Formula	Space group	Case	Functional	Remark	Top optical phonon [cm⁻¹]	observed
AgPbTeF	P4/nmm	pressure: 3 GPa	r2SCAN	without LO-TO splitting	245	-
stannite CuZn2InS4	I-42m	uniaxially strained by +2.4% along [110], zero transverse strain	PET-MAD-S 1.6 (machine-learned potential)	without LO-TO splitting	318	-
SrRu2O6	P-31m	strained +2.25% in shear between [1-100] and [0001]	r2SCAN	without LO-TO splitting	669	unstrained SrRu2O6 (layered hexagonal, Ru honeycomb, P-31m): highest zone-centre phonon 632.5 cm⁻¹ (powder, 300 K, polarized Raman)
Ca2Co3Au	R-3m	-	r2SCAN	without LO-TO splitting	235	-
LiSnAs	R-3m	-1% biaxial strain in the (10-10) plane	PBEsol	without LO-TO splitting	341	-
ZrTi2N3	P4/mmm	-	PET-OMat-S (machine-learned potential)	without LO-TO splitting	580	-
AuBO2	C2/m	lattice parameters set to AgBO2 values	HSE06	without LO-TO splitting	1244	-
NbRu4Al3	Pmmm	-	PBEsol	without LO-TO splitting	345	-
Li3AsSe3S	Cm	-	HSE06	without LO-TO splitting	397	-
Pt3TeS5	Cm	+3% axial strain in the [010] direction	rVV10	without LO-TO splitting	326	-
ordered Al0.5In0.5P0.25As0.25Sb0.5	Fmm2	-2% axial strain in the [100] direction	PET-OMat-S (machine-learned potential)	without LO-TO splitting	363	-
NbW2S4Te2	Cm	at 1.5 GPa	rVV10	without LO-TO splitting	376	-
YRu2Ga2C	P4/mmm	lattice parameters set to YFe2Ga2C values	HSE06	without LO-TO splitting	745	-
ZrSc3Mo6Cr2	R3m	-	MACE-MPA-0 (machine-learned potential)	without LO-TO splitting	200	-
Cu5Si (pentacopper silicide)	P-62m	-	r2SCAN	without LO-TO splitting	299	-
Ba2Cu2Cd2S5	C2/m	-1% axial strain in the [001] direction	r2SCAN	without LO-TO splitting	303	-